trigonal GeSi4C4Sn (P3m1, trigonal), under biaxial strain of +1% in the (10-10) plane by DFT-PBEsol => cell volume per atom 13.3 Å³/atom
Ni2Cu3Al (Pm), +2.4% biaxial strain in the (001) plane by rSCAN => average DOS within approximately ±0.4 eV of the Fermi level 0.673 states/eV per atom, DOS spin polarization near E_F -40.96 %, largest local spin magnetic moment μ_spin 0.609 μ_B
anti-ThCr2Si2-type Er2BiO2, external pressure of 8 GPa by rSCAN (remark: doubtful) => average DOS within approximately ±0.2 eV of the Fermi level 1.990 states/eV per atom
monoclinic SnCdTeSe (Cm, monoclinic) by DFT-PBE => mass per unit volume 6.198 g cm⁻³, average nearest-neighbour interatomic distance 2.874 Å, unit-cell parameter a 7.873 Å, b-axis length 4.221 Å, c 14.20 Å, β (conventional cell) 96.16 °
Fe2CoNi (I4/mmm) by DFT (r2SCAN) (remark: doubtful: it includes the strain energy of another functional's geometry) => ΔH_f -0.03 eV per atom
rhombohedral HgZnSSe (R3m, rhombohedral) by DFT-PBEsol (remark: doubtful) => c 19.95 Å
cubic titanium orthosilicate (TiSiO4) (F-43m, cubic) by PBE+U (remark: doubtful) => direction-averaged hole mass m_h (harmonic mean) 1.687 m_0
tetragonal GeBiInSe4 (I-4m2, tetragonal) by optB88-vdW (remark: doubtful: it includes the strain energy of another functional's geometry) => ΔH_f -0.25 eV per atom
tetragonal Fe2Ni2N (iron nickel nitride) (P4/mmm, tetragonal), under biaxial strain of +1.2% in the (001) plane by DFT-PBE => net magnetic moment μ 1.27 Bohr magnetons per atom
trigonal Li3LaBi2 intermetallic (P-3m1, trigonal), under biaxial strain of +2% in the (0001) plane by RPBE => cell volume per atom 26.3 Å³/atom [measured: unstrained Li3LaBi2 (P-3m1): volume = 24.06 Å³/atom (200 K, diffraction)]
monoclinic GeSi2N4 (Pm, monoclinic) by DFT-PBEsol (remark: doubtful: it includes the strain energy of another functional's geometry) => ΔH_f -0.81 eV per atom
trigonal ZrSi2C2Sn (P3m1, trigonal) by DFT-PBE => average DOS within approximately ±0.2 eV of the Fermi level 0.560 states/eV per atom
rhombohedral Cd2LaSbO6 (R-3, rhombohedral) by MACE-MPA-0 (machine-learned potential) => ΔH_f -1.97 eV per atom
cubic Li2RbBiI6 (lithium rubidium bismuth iodide) (Fm-3m, cubic) by DFT (r2SCAN) => calculated minimum direct energy gap 3.036 eV
Ba2Fe2OS2F2 (I4/mmm), -3.6% uniaxial strain along [001] by DFT-PBE => net magnetic moment μ 0.87 Bohr magnetons per atom
cubic TiWCu4 intermetallic (F-43m, cubic) by EAM (force field) (remark: without LO-TO splitting) => top zone-centre optical mode 386 cm-1